crystal & symmetry & case & theory & remark & result & measured \\
\hline
YScAlN3 & Amm2, orthorhombic & - & mBJ & - & theoretical band gap 1.30 eV & - \\
yttrium nickel borocarbide & I4/mmm, tetragonal & -2% (001) biaxial strain & GGA-PBE & - & unit-cell parameter a 3.473 angstrom; cell length c 10.61 angstrom; D_calc 6.224 g/cm^3; average nearest-neighbour interatomic distance 1.853 angstrom; shortest Y–X distance (X in the first shell) 2.456 angstrom; longest Y–X distance (X = first-shell neighbor) 2.456 angstrom & unstrained YNi2B2C (I4/mmm): a = 3.526 Å (diffraction) \\
delta′-dititanium nitride & - & -3% (001) biaxial strain & PET-OMAD-S (machine-learned potential) & - & atomic volume 11.8 Å3/atom & unstrained Ti2N (I41/amd): volume = 12.58 Å³/atom (diffraction) \\
CdCl2-type nickel chloride & R-3m, rhombohedral & -2% (0001) biaxial strain & PET-OMat-S+D3(BJ) (machine-learned potential) & without LO-TO splitting & maximum zone-center phonon frequency (no LO-TO splitting) 274 cm-1 & - \\
HfSnO4 & P21/m, monoclinic & ordering with P21/m symmetry, 40% of pairs unlike & SevenNet-l3i5 (machine-learned potential) & - & atomic volume 12.0 Å3/atom & - \\
BaZrIn6 & P4/mmm, tetragonal & +2% [001] uniaxial strain & GGA-PBEsol & - & atomic volume 25.2 Å3/atom & - \\
lead selenide & P63/mmc, hexagonal & - & SCAN & doubtful: it includes the strain energy of another functional's geometry & ΔHf -0.45 eV/atom & PbSe (cubic, Fm-3m): formation enthalpy = -103 kJ/mol \\
tantalum disulfide & R-3m, rhombohedral & - & r2SCAN+rVV10 & - & atomic volume 19.9 Å3/atom & TaS2 (Fmm2): volume = 35.06 Å³/atom (diffraction) \\
rock-salt TiN & Fm-3m & - & WC & - & average DOS within approximately ±0.2 eV of the Fermi level 0.406 states/eV per atom; average Fermi velocity 7.259 10⁵ m/s & - \\
In5Al2P4As3 & R3m & - & AM05 & doubtful: the gap is so narrow that the bands may be inverted & hole conductivity effective mass (directional harmonic mean) 0.096 m₀ & - \\
In3AlAs4 & Cm, monoclinic & -0.5% (001) biaxial strain & GGA-PBEsol & - & atomic volume 26.5 Å3/atom & - \\
Al2GeGa5 & P3m1 & - & PET-MAD-S 1.6 (machine-learned potential) & - & minimum optical phonon frequency ω_min at the Γ point (imaginary modes negative) 29.47 cm-1 & - \\
TaZr3Si2Ge2 & Pm, monoclinic & - & vdW-DF-cx & - & average DOS within approximately ±0.2 eV of the Fermi level 0.426 states/eV per atom & - \\
Ge2SiN4 & R3m, rhombohedral & - & GGA-PBEsol & doubtful: it includes the strain energy of another functional's geometry & ΔHf -0.41 eV/atom & - \\
InGaAlP3 & P3m1 & - & DFT-LDA & - & CBM effective mass 0.12 m₀ & - \\
rocksalt lead telluride & - & - & DFT-LDA & - & atomic volume 32.3 Å3/atom & volume = 33.73 Å³/atom (diffraction) \\
GaAlNSb & Cm, monoclinic & - & PET-MAD-S 1.6 (machine-learned potential) & - & ΔHf -0.38 eV/atom & - \\
karrooite (magnesium dititanate) & - & - & GFN1-xTB (tight binding) & - & atomic volume 9.9 Å3/atom & volume = 11.37 Å³/atom (diffraction) \\
BC8 silicon & - & - & RPBE & doubtful & minimum optical phonon frequency ω_min at the Γ point (imaginary modes negative) 158.1 cm-1 & - \\
CuAlI3Br & Cm, monoclinic & - & DFT-LDA & - & hole conductivity effective mass (directional harmonic mean) 0.800 m₀ & - \\
CdIn2SiO6 & I4/m, tetragonal & - & HSE & - & theoretical Eg (direct) 1.755 eV & - \\
Sb2S3 & R-3m & -1.5% biaxial strain in the (0001) plane & rVV10 & - & energy relative to the unstrained structure 3.701 meV per atom; average in-plane stress (tensile positive) -1.595 GPa & - \\
Ge5Si & P-3m1, trigonal & -2% (0001) biaxial strain & DFT-LDA & - & atomic volume 20.6 Å3/atom & - \\
Cs3ZnCl5 & I4/mcm & +0.5% uniaxial strain along [100] & GGA-PBE & doubtful & hole conductivity effective mass (directional harmonic mean) 2.286 m₀ & - \\
monoclinic gallium(III) sulfide & Cc, monoclinic & - & PW91 & doubtful & theoretical band gap 1.72 eV & band gap = 3.05 eV (monoclinic, single crystal, 300 K, thermoreflectance) \\
C40 tantalum disilicide & P6422, hexagonal & - & GGA-PBEsol & - & D_calc 9.185 g/cm^3; average nearest-neighbour interatomic distance 2.564 angstrom; unit-cell parameter a 4.762 angstrom; cell length c 6.549 angstrom; smallest separation between any tantalum atom and another atom 2.597 angstrom & density = 9140 kg/m³ (C40), a = 4.773, c = 6.552 Å (CrSi2 type) \\
B2 RuTa & - & - & GGA-PBEsol & - & average DOS within approximately ±0.2 eV of the Fermi level 1.486 states/eV per atom; average Fermi velocity 3.497 10⁵ m/s & - \\
Fe3GaB & Pm-3m, cubic & antiferromagnetic order between adjacent (111) planes & PW91 & - & atomic volume 11.6 Å3/atom & - \\
EuMnSiO4 & P212121, orthorhombic & - & PBE+U & - & maximum local spin moment 6.720 μB & - \\
Sr2FeO3Cl & P4/nmm, tetragonal & -3% [110] uniaxial strain & PET-OMat-S (machine-learned potential) & - & energy relative to the unstrained structure 7.557 meV per atom; applied uniaxial stress (σ > 0 for tension) -4.904 GPa & - \\
Fe2Co2Ni & I4mm, tetragonal & +3.6% [110]/[001] shear strain & GGA-PBEsol & - & average nearest-neighbour interatomic distance 2.361 angstrom; shortest Fe–X distance (X in the first shell) 2.366 angstrom; longest Fe–X distance (X = first-shell neighbor) 2.808 angstrom & - \\
CrNiTe2 & P-3m1 & +3% uniaxial strain along [11-20] & r²SCAN & doubtful & average DOS within approximately ±0.2 eV of the Fermi level 0.483 states/eV per atom; average Fermi velocity 4.034 10⁵ m/s; spin polarization around the Fermi energy 44.04 %; maximum local spin moment 3.036 μB & - \\